compound  symmetry  case  functional  remark  result  measured
body-centered cubic molybdenum  -  +1.5% uniaxial strain along [001]  r²SCAN  -  DOS within ~0.2 eV of E$_{F}$ 0.574 states/eV per atom; average Fermi velocity 8.186 10⁵ m/s; orientationally averaged unscreened plasma frequency 8.595 eV; intraband plasma frequency ω$_{p}$ (E ∥ ab) 8.607 eV; unscreened plasma frequency along c 8.573 eV; direction-averaged resistivity scaling figure of merit (ρ$_{0λ}$) 6.279 10⁻¹⁶ Ω m²  Mo (Im-3m): product of resistivity and mean free path 6.2 10⁻¹⁶ Ω m² (film, 295 K, by Fuchs' model, Fuchs-Sondheimer fit of resistivity against thickness); unstrained Mo (Im-3m): plasma energy 5.78 eV (from infrared Drude fit, optical), plasma energy 7.5 eV, plasma energy 7.2 eV (295 K, Drude fit)
FeMgF$_{6}$  No. 148  -  r²SCAN  -  ΔH$_{f}$ -2.78 eV per atom  -
In$_{3}$Zn$_{3}$Pt$_{2}$PdZr$_{3}$  No. 44  at 10 GPa  PET-OMAD-S (machine-learned potential)  -  average volume per atom 16.4 Å³/atom  -
Cu2Au  Cmcm  -  r2SCAN+SOC  -  DOS within ~0.2 eV of E$_{F}$ 0.310 states/eV per atom  -
Pt$_{6}$NbTa$_{2}$Mg$_{3}$  No. 65  -  r²SCAN  -  average distance from Nb to its 12 nearest neighbors 2.828 Å  -
GaNiLa$_{2}$  No. 123  -  PBEsol+SOC  -  DOS within ~0.2 eV of E$_{F}$ 0.806 states/eV per atom  -
Cd$_{2}$MgBeTe$_{3}$Se  No. 8  -  r²SCAN  -  orientationally averaged effective hole mass (harmonic average) 0.369 m₀; highest zone-center phonon frequency of the computed cell 396.9 1/cm; mixing enthalpy with respect to P$\bar{4}$2m BeMgCd$_{2}$Te$_{4}$ and P$\bar{4}$2m BeMgCd$_{2}$Se$_{4}$ 13.70 meV atom⁻¹  -
ZrSn2S2Se4  P3m1  -  LDA  -  calculated electronic band gap 0.44 eV  -
In4AsN3  Pm-3m  -  HSE06  -  calculated electronic band gap 0.00 eV  -
CoSi  P21/c  -  HSE12s  -  average volume per atom 10.2 Å³/atom  -
BiCaS$_{2}$Br  No. 12  -  r2SCAN+D3(BJ)  -  CBM effective mass 0.40 m₀  -
SrCa3Ge4  Cm  +2% uniaxial strain along [100]  PBEsol  without LO-TO splitting  top zone-centre optical mode 214 1/cm  -
Pt$_{4}$TeS$_{3}$  No. 6  -  optB86b-vdW  doubtful: it includes the strain energy of another functional's geometry  ΔH$_{f}$ -0.18 eV per atom  -
TaVZr$_{2}$  No. 166  -  SevenNet-l3i5 (machine-learned potential)  not the ground state  ΔH$_{f}$ 0.27 eV per atom  -
Mg2Zn2SSe3  P3m1  -  HSE06  -  calculated smallest valence-to-conduction band gap at the same k-point 2.734 eV  -
AlWTiC  No. 164  -  PBEsol  -  softest optical mode frequency at q = 0 (negative if unstable) 87.87 1/cm; phonon-limited in-plane resistivity ρ$_{ab}$ at room temperature 13.29 μΩ·cm; c-axis ρ$_{e}$-ph at room temperature 182.4 μΩ·cm; dimensionless electron–phonon coupling λ$_{el}$-ph 0.320; 300 K electron mean free path 9.576 nm  -